Simulation summary

Task: estimate the PBEsol result for ordered Mg₀.₅Hg₀.₂₅Zn₀.₂₅Se₀.₂₅Te₀.₇₅ (space group No. 1).
Answer: effective mass of electrons 0.09 m_0

Task: estimate the PET-OMat-S (machine-learned potential) result for Ga₂CoHf (space group No. 63) (+2% (100) biaxial strain).
Answer: total energy per atom referenced to zero strain 6.169 meV/atom and mean in-plane stress (negative in compression) 3.106 GPa

Task: estimate the PBE0 result for ordered RbSr₀.₅Ca₀.₅As₀.₅P₀.₅ (space group No. 6) (ε_[100] = +3%, uniaxial).
Answer: theoretical lowest direct bandgap 2.547 eV

Task: estimate the PBEsol result for wolframite-type nickel(II) molybdate (ε_[010] = +1.6%, uniaxial).
Answer: total magnetic moment per atom 0.33 μB per atom

Q: What does LAK give for YSc4Pt5 (space group P4/mmm) (remark: doubtful: it includes the strain energy of another functional's geometry)?
A: The E_f is -1.31 eV per atom.

Q: What does LDA give for TiCrIr6 (space group P4/mmm) (remark: without LO-TO splitting)?
A: The highest phonon wavenumber at q = 0 (without LO–TO splitting) is 258 cm-1.

Q: What does PBEsol give for CuTaF6 (space group P42/mcm) (remark: without LO-TO splitting)?
A: The highest phonon wavenumber at q = 0 (without LO–TO splitting) is 654 cm-1.

Task: estimate the PBEsol result for ZnCdMgSe₃ (space group No. 186) (under an applied pressure of 3 GPa).
Answer: theoretical lowest direct bandgap 1.132 eV

Task: estimate the PBEsol result for MoSbF₆ (space group No. 143) (remark: not the ground state).
Answer: max. atomic spin moment ms 2.553 μ_B and total energy with respect to the R-3-ordered phase 1.404 meV/atom

Task: estimate the MACE-MPA-0 (machine-learned potential) result for UBi2 (space group Pnma).
Answer: volume 30.1 A^3/atom
Experiment gives UBi2 (P4/nmm) a volume of 29.33 Å³/atom (diffraction).

Task: estimate the RPA@PBEsol result for ordered CrTa₀.₅Nb₀.₅C₂ (space group No. 65) (remark: doubtful: it includes the strain energy of another functional's geometry).
Answer: total energy with respect to the P2/m-ordered phase 32.18 meV/atom

Task: estimate the HSE06 result for Hg2NI (space group P63/mmc).
Answer: effective mass of electrons 0.22 m_0